Compound & Symmetry & System & measured & Method & Remark & Result \\
\hline
NiPtAu8 & P4/m & - & - & MS-B86bl & doubtful: the average over energy may be far from the value at the Fermi level itself, and can even change the other way & D(E) averaged from about 0.4 eV below to about 0.4 eV above EF 0.600 states/eV per atom \\
AgWTaTi & P4mm & - & - & MACE-MPA-0 (machine-learned potential) & - & volume per atom 17.2 Å³ per atom \\
AuCuPt₂ & I4/mmm & at the lattice parameters of Pt₂CuZn & - & optB86b-vdW & - & D(E) averaged from about 0.2 eV below to about 0.2 eV above EF 1.023 states/eV per atom; mean carrier speed at the Fermi energy 3.397 10⁵ m/s \\
In4B3Sb3As4 & R3m & - & - & PET-OMat-S (machine-learned potential) & - & volume per atom 24.2 Å³ per atom \\
hexagonal BN & - & [112̄0] axis strained by +1%, remaining dimensions unchanged & BN (hexagonal (h-BN), P63/mmc): smallest direct gap = 6.45 eV (film, doped, 300 K, photocurrent excitation spectroscopy) & EV93 & - & calculated minimum direct energy gap 4.836 eV \\
ordered In₀.₂₅Al₀.₇₅P₀.₇₅Sb₀.₂₅ & P3m1 & - & - & r2SCAN & - & lowest Γ-point phonon frequency excluding acoustic modes (imaginary reported as negative) 51.00 cm⁻¹ \\
MgB₂C₂ & Pnnm & sheared by +5.4% between the [010] and [001] axes & - & CHGNet 0.3.0 (machine-learned potential) & - & strain energy Es 2.926 meV/atom; shear stress τ 1.844 GPa \\
CrYF₆ & R3̄ & -4.5% equibiaxial strain in (0001) & - & PET-OMat-S (machine-learned potential) & without LO-TO splitting & highest optical phonon frequency at Γ 598 cm⁻¹ \\
SnHf₂N & R3m & - & - & OFR2 & - & volume per atom 16.3 Å³ per atom \\
wurtzite CdS & P6₃mc & - & band gap = 2.42 eV (wurtzite, at Γ) & rSCAN & - & calculated E_gap 1.59 eV \\
ordered Zr₀.₅Ti₀.₅SSe & P3m1 & - & - & rVV10 & - & volume per atom 23.2 Å³ per atom \\
CdCuAgSiTe₄ & I4̄ & ε_biax = +2% in the (110) plane, all other strains zero & - & PBEsol & without LO-TO splitting & highest optical phonon frequency at Γ 327 cm⁻¹ \\
TiHf₃CN₃ & Pm3̄m & - & - & PET-OMAD-S (machine-learned potential) & - & formation energy per atom -1.72 eV atom⁻¹ \\
Sc₂GeSe & R3̄m & sheared by +2.25% between the [0001] and [11̄00] axes & - & HSE06 & without LO-TO splitting & highest optical phonon frequency at Γ 266 cm⁻¹ \\
InCaSe₂ & P4/mmm & - & - & PET-OMAD-S (machine-learned potential) & - & elastic modulus C44 13.32 GPa; Poisson's ratio νH in the Hill approximation 0.308; longitudinal wave velocity of the polycrystalline aggregate 3.898 km/s; polycrystalline transverse sound velocity 2.051 km/s; θD from elastic constants 233.4 K \\
half-Heusler IrTaGe & - & - & - & GW (G₀W₀@PBEsol) & - & calculated minimum direct energy gap 2.216 eV \\